Calculated properties

r2SCAN run on trigonal Mg3Pb3Se5Te (space group P3m1, #156), constrained to the Mg3Cd3Se5Te lattice finished: hole mass (harmonic mean over directions) = 0.794 m_e
WC run on CaSc2FeO6 (space group R-3) (remark: doubtful: it includes the strain energy of another functional's geometry) finished: formation energy = -2.69 eV per atom
HSE06 run on tetragonal Na2SeCl2Br4 (space group I4/m, #87) finished: calculated band gap = 3.00 eV
BLYP run on Y2AuPd3 (space group P4mm) (remark: doubtful) finished: density of states within about 0.2 eV of the Fermi level = 0.396 states/eV per atom
PBEsol run on rhombohedral W4C3 (space group R-3m, #166) finished: bulk modulus = 347 GPa
r²SCAN+D3(BJ) run on rhombohedral GeBi6Te10 (space group R-3m, #166), biaxial ε_∥ = -1.2%, (0001) plane finished: volume = 33.5 Å³ per atom
SOGGA11 run on Na5NpO6 (space group C2/m) finished: mean electronic relative permittivity = 3.021, long-wavelength refractive index (mean over directions) = 1.738
r2SCAN run on tetragonal ScPt2Ga7 (space group I4/mmm, #139), biaxial ε_∥ = -1.2%, (110) plane finished: volume = 17.1 Å³ per atom
r2SCAN run on zinc silicate-V (space group Imma, #74), biaxial ε_∥ = -3.6%, (100) plane finished: longest distance from Si to its first shell of neighbours = 1.678 Å, strain normal to the (100) plane = 3.221 %
HSE06 run on MoNi3 (space group Pmmn) finished: elastic Debye temperature = 476.1 K
PBEsol run on rhombohedral silver niobate (space group R-3, #148) finished: mean electron effective mass = 1.82 electron masses
SevenNet-l3i5 (machine-learned potential) run on monoclinic LuInSc2Tl4Se8 (space group C2/m, #12), at 0.5 GPa finished: volume = 27.2 Å³ per atom
HSE06 run on hexagonal LaCeCu2Ge2 (space group P-6m2, #187) finished: net magnetic moment = 0.17 μB per atom
rVV10 run on monoclinic C3HClTe3 (space group P21/c, #14), at 2 GPa finished: mean electron effective mass = 0.75 electron masses
PBE0-1/3 run on monoclinic Y2CuAgSe4 (space group Pm, #6) finished: calculated band gap = 3.47 eV
HSE06 run on rhombohedral lutetium oxyfluoride (space group R-3m, #166) finished: volume = 12.5 Å³ per atom
DD-r²SCANH run on rhombohedral RbYIn2Cl6 (space group R3, #146) finished: calculated smallest direct gap = 6.026 eV
PBEsol+D3(BJ) run on orthorhombic PbHg3S2Se2 (space group Fmm2, #42) (remark: doubtful: it includes the strain energy of another functional's geometry) finished: formation energy = -0.20 eV per atom
SevenNet-0 (machine-learned potential) run on CoRhPtNi (space group Pmmm) (remark: without LO-TO splitting) finished: highest zone-center phonon frequency = 233 cm⁻¹
PBEsol run on cubic Co3RuAl4 (space group Im-3m, #229) finished: formation energy = -0.64 eV per atom
r²SCAN+D3(BJ) run on C14H14N4O4 (space group P-1), at 1 GPa finished: lowest optical phonon at the zone centre (negative if imaginary) = 77.99 cm⁻¹
r²SCAN+rVV10+SOC run on rhombohedral PbAt2 (space group R-3m, #166) finished: hole mass (harmonic mean over directions) = 0.177 m_e
PBEsol run on tetragonal Mo3Cr2 (space group P4/mmm, #123) finished: lattice constant a = 3.013 Å, lattice constant c = 15.07 Å, density = 9.512 g/cm³, mean distance to the nearest neighbour = 2.602 Å
PBEsol run on Pt3AgZn2 (space group P4/mmm) finished: formation energy = -0.38 eV per atom
MACE-MPA-0 (machine-learned potential) run on orthorhombic Mn2C (space group Pnnm, #58) finished: volume = 9.4 Å³ per atom
mBEEF run on Ta2MoAs6 (space group C222) finished: volume = 16.4 Å³ per atom
HSE06 run on orthorhombic ordered Cs1.5Rb0.5IrClBr5 (space group Pmm2, #25), at 8 GPa (remark: doubtful: the run may have ended in a false, metastable or unconverged electronic or spin state) finished: net magnetic moment = 0.00 μB per atom
r2SCAN run on CdIn2SiO6 (space group R3), +4.5% uniaxial strain along [0001], other dimensions held (remark: doubtful) finished: hole mass (harmonic mean over directions) = 2.475 m_e
r2SCAN run on L12 Ni3Sn, uniaxially strained by +1.2% along [001] finished: volume = 12.6 Å³ per atom [experimental value: unstrained Ni3Sn (Pm-3m): volume 13.03 Å³/atom (diffraction)]
TM run on Cd2SeTe (space group P4/nmm) finished: density of states within about 0.2 eV of the Fermi level = 0.254 states/eV per atom
HSE06 run on NbMo5Ir2 (space group P-4m2) (remark: doubtful: it includes the strain energy of another functional's geometry) finished: formation energy = -0.15 eV per atom
HSE06 run on Rb2CaZn2S4 (space group C2/m) finished: calculated smallest direct gap = 3.633 eV